Calculated properties

When a nanosheet of Sn₂ZrS₃Se₃ is calculated with HSEsol (remark: doubtful), the ionization energy is 6.8 eV.
We ran DFT-PBE on hexagonal ZnTe [P6₃mc, hexagonal] and found that its calculated band gap is 1.1 eV. Measurements on ZnTe (P63mc) find a band gap of 2.3 eV (nanostructure, micro-photoluminescence of single nanowires at room temperature).